At the GLLB-SC level, Mg₃GeO₄ (Cm) shows a computed minimum direct energy gap of 4.380 eV.
At the GGA-PBE level, ordered Sn₀.₁₂₅Si₀.₈₇₅C (Pm) (+2.25% [010]/[001] shear strain) shows an electron effective mass of 0.36 mₑ.
At the SCAN level, rhodochrosite (MnCO₃) ((101̄0) in-plane biaxial strain of -1%) shows a largest atomic spin magnetic moment of 4.554 Bohr magnetons. As measured, unstrained MnCO3 (calcite, R-3c) has an ordered moment of 5 μB (for Mn).
At the GGA-PBE level, TlInN₂ (P3m1) ((101̄0) in-plane biaxial strain of -1%) shows a V/N of 17.4 A^3/atom.
According to GGA-PBE, Sc₄AlGaN₆ (C2/m) ((001) in-plane biaxial strain of +2.4%) has a directional harmonic mean hole mass ⟨1/m_h*⟩⁻¹ of 0.434 mₑ, an E_strain of 17.02 meV per atom and an average in-plane stress (tensile positive) of 10.45 GPa.
At the GGA-PBEsol level, Sr2FeVO6 (P4/mmm) (on the lattice of Ca2FeVO6) shows a mean NN distance of 2.004 Å and a ⟨d⟩ from the Sr site to its 12 NNs of 2.642 Å.
At the MACE-MPA-0 (machine-learned potential) level, AgAsS₂ (R3̄m) (remark: without LO-TO splitting) shows a highest Γ-point phonon frequency of 253 1/cm.
According to PBE+D3(BJ), WReS2Se2 (P-6m2) (at 6 GPa) has a near-E_F spin polarization of 8.32 % and a largest atomic spin magnetic moment of 0.330 Bohr magnetons.
At the MACE-MPA-0 (machine-learned potential) level, NiAs-type BaO (P6₃/mmc) ((0001) in-plane biaxial strain of +0.5%) shows an E_strain of 0.510 meV per atom and an average in-plane stress (tensile positive) of 0.754 GPa.
According to PBE0, zinc-blende HfC (remark: doubtful: the step to a band edge, which was taken from another method's bands, may not hold here) has a computed band gap of 1.65 eV.
At the LDA level, GdRu₂Pb₂ (I4/mmm) shows a DOS within ~0.2 eV of E_F of 1.034 states/eV per atom, a near-E_F spin polarization of -37.99 % and a largest atomic spin magnetic moment of 6.838 Bohr magnetons.
At the PBE+D3(BJ) level, SnMgO₂ (P2₁/m) ((001) in-plane biaxial strain of -1.5%) (remark: doubtful) shows a directional harmonic mean hole mass ⟨1/m_h*⟩⁻¹ of 1.317 mₑ.
According to PBE+D3(BJ), MgZnNI (R3m) (at 16 GPa) has a V/N of 14.3 A^3/atom.
At the MACE-MPA-0 (machine-learned potential) level, MnFe₂Pd₃Ni₆ (Pm) (-1.5% strain applied along the [001] axis) shows a V/N of 12.5 A^3/atom.
According to GGA-PBE, FeB-type TiSi (Pnma) ((100) in-plane biaxial strain of +3%, no out-of-plane cell relaxation) has a DOS within ~0.2 eV of E_F of 0.327 states/eV per atom.
According to PBEsol+D3(BJ), zinc-blende AlP (F-43m) (-1.6% biaxial strain in the (001) plane) (remark: without LO-TO splitting) has a highest Γ-point phonon frequency of 459 1/cm. Experimentally, unstrained AlP (zincblende, F-43m) has a zone-centre TO phonon of 54.5 meV, or 440 cm⁻¹.
At the LDA level, HgP₄ (P4₁2₁2) (remark: doubtful) shows a directional harmonic mean hole mass ⟨1/m_h*⟩⁻¹ of 1.052 mₑ.
According to PBE+D3(BJ), In₃GaSe₂S₂ (R3m) ((0001) in-plane biaxial strain of +1%) has a V/N of 26.7 A^3/atom.
According to MACE-MPA-0 (machine-learned potential), ScBN₂ (P6̄m2) (remark: doubtful: it includes the strain energy of another functional's geometry) has an enthalpy of formation of 0.00 eV atom⁻¹.
At the GGA-PBE level, MoSeTe (Pmmn) (remark: doubtful) shows an electron effective mass of 0.81 mₑ.
At the GGA-PBE level, NaLaS₂ (I4₁/amd) (initial space group I41/amd) shows a computed band gap of 2.41 eV.
At the LDA level, ordered Si₁.₅Sn₀.₅C (P3m1) (at a pressure of 6 GPa) shows a DOS within ~0.2 eV of E_F of 0.281 states/eV per atom.
At the MACE-MPA-0 (machine-learned potential) level, Ru₂Ni₂Cu (C2/m) ((100) in-plane biaxial strain of -2.4%) shows a V/N of 12.2 A^3/atom.
At the r²SCAN level, CoAgAl₂ (P4/mmm) (ISPIN = 1) shows a V/N of 13.7 A^3/atom.
According to EAM (force field), TiTaWMo (Cmm2) ((010) in-plane biaxial strain of -1.6%) has an E_strain of 10.37 meV per atom and an average in-plane stress (tensile positive) of -6.395 GPa.
At the PET-OMAD-S (machine-learned potential) level, ZrSn₂PtS₈ (C2/m) shows a G_VRH of 23.36 GPa, a Hill-averaged Young's modulus of 58.11 GPa, a Poisson's ratio (Voigt–Reuss–Hill average) of 0.244, a polycrystalline longitudinal sound velocity of 3.757 km s⁻¹, a transverse elastic wave velocity in the polycrystal of 2.187 km s⁻¹ and a Debye characteristic temperature from elastic data of 257.4 K.
At the r²SCAN level, FeTe (P6₃/mmc) shows a density of 7.634 g/cm^3, a mean NN distance of 2.657 Å, a unit cell dimension a of 4.252 Å, a cell parameter along the c axis of 5.098 Å and a ⟨d⟩ from the Fe site to its 8 NNs of 2.712 Å. In experiments on it, a = 3.808, c = 5.662 Å (NiAs type). In experiments on FeTe (tetragonal, P4/nmm), the density is 6.8 g/cm³ (298 K).
According to GGA-PBE, B₅AlN₆ (R3) has a unit cell dimension a of 4.614 Å, a cell parameter along the c axis of 13.05 Å, a density of 3.418 g/cm^3, a mean NN distance of 1.598 Å, a shortest bond length from Al to its first coordination sphere of 1.813 Å and a distance from Al to its farthest first-shell neighbor of 1.814 Å.
At the MACE-MPA-0 (machine-learned potential) level, Mn₂TiO₄ (Fd3̄m) (at a pressure of 10 GPa) shows a V/N of 11.6 A^3/atom. As measured, Mn2TiO4 (Fd-3m) at ambient pressure has a volume of 11.67 Å³/atom (diffraction).
At the GGA-PBEsol level, ScHfNi4 (F-43m) shows a DOS within ~0.2 eV of E_F of 0.674 states/eV per atom.
At the revPBE+D3(BJ) level, ZnSnPAs (Pmm2) (+0.5% strain applied along the [010] axis) shows a V/N of 23.4 A^3/atom.
According to HSE06@PBE, YGa2Al3N6 (Cm) has a computed band gap of 3.54 eV.